{"formula": "Ba3B2N4", "sg": "Pnna, no. 52", "xc": "HSE", "calculated band gap [eV]": 2.1}
{"formula": "Zr7F26", "sg": "Ibam, no. 72", "xc": "r²SCAN", "ΔE_f [eV per atom]": -3.9}
{"formula": "CaZnGeO4", "sg": "I-4, no. 82", "xc": "r²SCAN", "volume per atom [Å3/atom]": 13}
{"formula": "Bi2TeSeS", "sg": "R3m, no. 160", "xc": "r²SCAN", "high-frequency relative permittivity": 16.54}
{"formula": "BiCl3", "sg": "P63/m, no. 176", "case": "no spin", "measured": "BiCl3 (Pna21): volume = 27.58 Å³/atom (diffraction)", "xc": "r2SCAN+rVV10", "volume per atom [Å3/atom]": 25}
{"formula": "ZnBe3Se4", "sg": "I-42m, no. 121", "case": "temperature: 300, bands: hse06, carriers: holes, doping: 19", "xc": "r2SCAN's bands fitted to HSE06's (with spin-orbit coupling)", "band-gap energy of the bands employed, from HSE06 with spin-orbit coupling (SOC) [eV]": 3.39}
{"formula": "Ti7C", "sg": "R3m, no. 160", "xc": "GGA-PBEsol", "net magnetization [μ_B/atom]": 0.0}
{"formula": "K2AgP", "sg": "Cmcm, no. 63", "xc": "r²SCAN", "net magnetization [μ_B/atom]": 0.0}
{"formula": "InGaTeO6", "sg": "P312", "xc": "r2SCAN with spin-orbit coupling", "valence-band-edge spin splitting calculated with r²SCAN [meV]": 2, "spin splitting at the bottom of the conduction band with the r2SCAN meta-GGA [meV]": 0.000, "Rashba coupling strength α_R at the bottom of the conduction band in r2SCAN [eV Å]": 0.00, "valley splitting Δ_v of the valence band edge at the r²SCAN level [meV]": 2}
{"formula": "BaZnO2", "sg": "P3121", "xc": "r2SCAN, of the electrons alone, at long wavelengths", "birefringence magnitude": 0.012, "refractive index": 1.971}
{"formula": "CsSbF6", "sg": "R-3, no. 148", "xc": "r²SCAN", "crystal density [g/cm^3]": 4.24}
{"formula": "Sb2SeS2", "sg": "P3m1, no. 156", "xc": "r²SCAN", "high-frequency relative permittivity": 14.84, "lowest optical phonon frequency at Γ [cm^-1]": 44, "frequency of the highest optical mode at the Γ point (LO–TO splitting included) [cm^-1]": 271, "mean polar phonon frequency [cm^-1]": 62}